Simulation summary

At the DFT-HSE06 level, AcCu$_8$In$_7$O$_{16}$ (space group C2/m) shows a volumetric mass density of 6.48 g/cm3 and an energy relative to the most stable decomposition products of 32 meV/atom. At the r2SCAN+U level, BaO$_8$P$_2$V (space group C2/m) (element: Li) shows an average binding energy E$_b$ of Li inserted into the lattice voids of 2.99 eV, an average open-circuit voltage (OCV) for Li insertion of 2.99 V, a relative volume change on filling with lithium of -0.6 % and an energy above competing phases after full Li insertion of -3 meV/atom. According to DFT-r2SCAN, the (110) surface of Ba24HgHf5O34(O2) (space group P1) has a γ$_{surf}$ of 0.6 J/m^2. According to r2SCAN+U, v$_{\mathrm{V}}^{0}$ in Ca$_3$O$_4$V (space group Cmmm) has a total magnetic moment change ΔM upon vacancy formation of 1 μ_B. At the r2SCANh level, ordered In$_{0.5}$Al$_{0.5}$O (space group R$\bar{3}$m) shows a formation energy from the elements of -2.4 eV atom⁻¹. At the DFT (LDA) level, Ni$_2$OsTe$_6$ (space group P$\bar{3}$1m) shows a K$_0$ of 67 GPa. At the DFT-HSE06 level, NaAlO2 (space group Pna21) shows a net magnetization of 0.0 μB/atom. At the r2SCAN+rVV10 level, the (10$\bar{1}$2) surface plane of Al$_2$S$_3$ (space group P31c) (remark: perhaps lowered by a distortion) shows a γ$_{surf}$ of 0.8 J/m^2. At the DFT-r2SCAN level, CoGaSn (space group R-3m) (remark: with spin-orbit coupling) shows an energy relative to the most stable decomposition products of 141 meV/atom. According to the study of adsorption in HSE06+D4 (starting from r2SCAN+rVV10's structures), the (010) surface plane of Al$_2$As$_3$In (space group Cc) has an adsorption energy of oxygen from HSE06 with the D4 dispersion correction of 0.21 eV, an adsorption energy of sulfur from HSE06 with the D4 dispersion correction of -0.24 eV and a ΔE_O* − ΔE_S* at the HSE06-D4 level of 0.45 eV. At the DFT-r2SCAN level, Ba2P2S6 (space group P21/c) shows a K$_0$ of 26 GPa. According to DFT-HSE06, NaW2O5(AsO4) (space group P212121) has a calculated band gap E$_g$ of 3.2 eV. According to r2SCAN (on a learned potential's structures, which DFT didn't relax again where its forces were small, with any size correction from that potential's own relaxations), Ca$_4$O$_{12}$Pt$_3$Ti (space group R$\bar{3}$) (ion: Cu, by: interstitial, directions: 1) (remark: here with no correction for the supercell's size) has a migration energy E$_m$ of Cu_i along the easiest route of 1.86 eV. According to DFT-r2SCAN, Mn$_3$Os$_2$Si (space group Immm) (treated as non-magnetic) has an average volume per atom of 12 Å^3/atom. According to DFT-PBEsol, AlCuLi$_2$ (space group Pmmm) has a modulus of rigidity (G) of 32 GPa and a Young modulus of 81 GPa. According to DFT-HSE06, O$_9$Os$_2$Rb$_2$ (space group C2/m) has a calculated direct band gap of 2.56 eV. According to DFT-r2SCAN, tetragonal zircon BiO$_4$V has a net magnetization of 0.0 μB/atom. At the DFT-PBEsol level, GaO$_4$V (space group C2/m) shows a formation energy from the elements of -2.1 eV atom⁻¹. At the DFT-r2SCAN level, the (21$\bar{3}$1) surface plane of Si$_4$Th$_5$ (space group P6/mmm) shows a γ$_{surf}$ of 1.3 J/m^2. At the RPBE level, the (01-12) surface of corundum-type V2O3 (space group R-3c) shows an energy of hydrogen adsorption with the revised Perdew–Burke–Ernzerhof (RPBE) functional of 0.37 eV, an adsorption energy of OH calculated with the RPBE functional of -0.40 eV and a RPBE-calculated ΔE$_{ads}$(H) − ΔE$_{ads}$(OH) of 0.77 eV. According to r2SCAN+rVV10, the (100) surface plane of orthorhombic Se$_2$Si has a γ$_{surf}$ of 0.1 J/m^2. According to DFT-r2SCAN, Re4CN (space group P-6m2) has a formation energy from the elements of -0.1 eV atom⁻¹. At the a search for surface states (r2SCAN) level, CaScAl3O7 (space group P21) (remark: may differ on a face or cut of like energy) shows a calculated surface E$_g$ with a semi-local functional of 2.90 eV. At the DFT-r2SCAN level, ordered Hf$_{0.5}$ZrTi$_{0.5}$Fe$_3$Al (space group P3m1) shows a formation energy from the elements of -0.3 eV atom⁻¹. At the DFT-r2SCAN level, distorted antiperovskite AsCa$_3$N shows an average volume per atom of 21 Å^3/atom. When it is measured, the volume is 21.54 Å³/atom (diffraction). According to DFT-HSE06, B$_4$O$_{12}$Th$_3$ (space group I$\bar{4}$3d) has a calculated direct band gap of 4.68 eV and a calculated E$_g$^SOC of 4.65 eV. According to DFT-r2SCAN, S$_9$Sc$_8$Se$_3$Tl (space group P$\bar{3}$m1) has a volumetric mass density of 3.47 g/cm3, an energy relative to the most stable decomposition products of 69 meV/atom, an energy of cohesion of 5.24 eV atom⁻¹ and a DOS at E$_F$ of 0.31 per eV per atom. According to DFT-r2SCAN, delafossite CuGaO$_2$ (space group R$\bar{3}$m) has a volumetric mass density of 6.27 g/cm3, an energy relative to the most stable decomposition products of -14 meV/atom and an energy of cohesion of 4.58 eV atom⁻¹. When it is measured, the density is 6.034 g/cm³ (X-ray). At the r2SCAN+rVV10 level, the (0001) surface of Rb2Au (space group P-3m1) shows a WF of 2.3 eV. At the r2SCAN+rVV10 level, MgCl2 (space group P-4m2) shows a formation energy from the elements of -2.1 eV atom⁻¹. In the lab, MgCl2 (chloromagnesite, R-3m) shows a formation enthalpy of -153.28 kcal/mol. According to G0W0 with spin-orbit coupling, Nb2TeSe3I4 (space group Cm) has a calculated band gap E$_g$ of 1.8 eV. At the r2SCAN+U level, AuO$_6$V$_2$ (space group P$\bar{1}$) shows a formation energy from the elements of -1.8 eV atom⁻¹.